Calculated properties

α-quartz-type AsGaO4 (P3121) / optB88-vdW / isotropic shear modulus 21.4 GPa / aggregate Young's modulus 54.1 GPa / Poisson coefficient ν in the isotropic approximation 0.264 / elastic stiffness constant C11 54.5 GPa / elastic stiffness constant C12 22.6 GPa / elastic stiffness constant C13 25.8 GPa [experiment: C11 59.3 GPa (by Brillouin spectroscopy, on a single crystal), C12 21.1 GPa (single crystal, Brillouin spectroscopy)]
GdPt (Pnma) / r2SCAN / mean atomic volume 22.8 Å³ per atom [experiment: volume 22.25 Å³/atom (diffraction)]
B6Y (Pm-3m) / PBE / isotropic shear modulus 77.9 GPa / aggregate Young's modulus 203 GPa / Poisson coefficient ν in the isotropic approximation 0.304 / elastic stiffness constant C11 458 GPa / elastic stiffness constant C12 30.5 GPa / elastic stiffness constant C13 30.5 GPa [experiment: Young's modulus 383 GPa]
Mo / PBE / longitudinal sound velocity 6.45 km/s / transverse sound velocity 3.43 km/s / Debye temperature 454 K [experiment: longitudinal speed of sound 6.552 km/s (cubic, 0 K), transverse speed of sound 3.35 km/s (polycrystal, 295 K), Debye temperature 440 K (calorimetric, low-temperature limit)]